Crystal & Functional & Volume [Å³ per atom] & lab value \\
\hline
NaCl-type ThN & HSE & 17.1 & volume = 17.07 Å³/atom (diffraction) \\